Calculated properties

Sc4AsTe4 [I4/m] by MVS -> density of states within about 0.2 eV of the Fermi level 0.413 states/eV per atom
cubic IrIn4 [Im-3m, no. 229] by MS0 -> volume 24 Å³ per atom
monoclinic ordered Sn0.5Ge0.125Si0.375 [Cm, no. 8] by SevenNet-0 (machine-learned potential) -> elastic Debye temperature 188.9 K
BaMgAg2Al [I-4m2], +1% uniaxial strain along [110] by r²SCAN -> lattice constant a 4.540 Å, lattice constant c 12.15 Å, density 5.363 g/cm³, mean distance to the nearest neighbour 2.898 Å, shortest distance from Ag to its first shell of neighbours 2.742 Å, longest distance from Ag to its first shell of neighbours 2.998 Å
rhombohedral CaRhF6 [R-3, no. 148] by r²SCAN -> net magnetic moment 0.1 μB per atom
Pb2TeS [P4/mmm] by PET-OMat-S (machine-learned potential) -> volume 32 Å³ per atom
trigonal Ga3B5N5As3 [P3m1, no. 156] by OFR2 -> density of states within about 0.4 eV of the Fermi level 0.278 states/eV per atom
trigonal Ni2Au4Cu3Sn3 [P3m1, no. 156] by PET-OMat-S (machine-learned potential) -> elastic constant C11 115.3 GPa, elastic constant C12 108.3 GPa, elastic constant C13 81.04 GPa, elastic constant C33 69.52 GPa, elastic constant C44 10.13 GPa
tetragonal Ba9Ge4O [I4/m, no. 87] by HSE06 -> calculated smallest direct gap 0.543 eV
orthorhombic SrCu2O3 [Pmmn, no. 59], -0.8% (010) biaxial strain by r²SCAN -> density of states within about 0.4 eV of the Fermi level 0.294 states/eV per atom
monoclinic MgVF6 [C2/m, no. 12], +2% (100) biaxial strain by r²SCAN -> longest distance from F to its first shell of neighbours 1.984 Å, strain normal to the (100) plane -0.389 %
trigonal Sn3SSe3Te2 [P3m1, no. 156], ordered P3m1 structure with 0% unlike-atom pairs by rev-vdW-DF2 -> density of states within about 0.4 eV of the Fermi level 0.365 states/eV per atom, energy relative to the P3m1 order with 25% unlike pairs 0.055 meV/atom
rhombohedral CoAgAl6 [R3m, no. 160] by SevenNet-0 (machine-learned potential) (remark: without LO-TO splitting) -> highest zone-center phonon frequency 355 cm⁻¹
tetragonal plumbous oxide (PbO) [P4/nmm, no. 129] by r2SCAN+rVV10 -> volume 18 Å³ per atom [experiment: volume = 19.65 Å³/atom (30 K, diffraction)]
tetragonal Ag3BiGa2Se6 [I-4, no. 82] by MN15 -> calculated band gap 2.9 eV
trigonal Hf2Pt2S3Se5 [P3m1, no. 156], uniaxial strain ε = -2% along [1-100] by r2SCAN+D3(BJ) -> calculated smallest direct gap 1.215 eV